DFT results

| Compound | Symmetry | System | experimental value | Method | Remark | Calculated Eg^dir [eV] |
|---|---|---|---|---|---|---|
| NaLiS2 | P63/mmc | - | - | HSE06@PBE | - | 1.983 |
| CsCl-type CsBr | #221 | - | band gap = 7.3 eV | PBE0 | - | 6.203 |
| SrSnO2 | P4mm | - | - | TASK | - | 1.900 |
| SnBrI | - | 2D form | - | DFT (r2SCAN) | - | 2.963 |
| fluorite MgF2 | Fm-3m | - | MgF2 (P42/mnm): band gap = 12.4 eV (reflectance) | DFT (r2SCAN) | - | 8.035 |
| TeSiO4 | Cmmm | - | - | PBE+D3 | - | 0.974 |
| TaLaMg2O6 | #148 | - | - | PW91 | - | 4.266 |
| Zr2GeSiO8 | #82 | - | - | HSE06@PBE | - | 6.359 |
| GeSi5N8 | #82 | (110) biaxial strain, ε = +3% | - | HSE06@PBE | - | 4.530 |
| AlIn3N4 | #156 | - | - | GW (G0W0@PBE) | - | 0.716 |
| AlGa2LuS6 | #146 | (0001) plane strained biaxially by +4.5%, remaining dimensions unchanged | - | DFT (PBEsol) | - | 0.840 |
| Sc2YN3 | #123 | (100) biaxial strain, ε = -1.5% | - | hybrid DFT (HSE06) | doubtful: the step to a band edge, which was taken from another method's bands, may not hold here | 0.802 |
| Ge8SSe7 | #6 | - | - | HSE06@PBE | - | 1.230 |
| Cd5S3SeTe | Imm2 | - | - | SCAN | - | 0.817 |
| AlScO3 | #155 | - | - | hybrid DFT (HSE06) | - | 6.465 |
| skutterudite IrSb3 | - | +1.6% [111] uniaxial strain, lateral dimensions fixed | - | vdW-DF-cx | doubtful: the gap is so narrow that the bands may be crossed or inverted | 0.071 |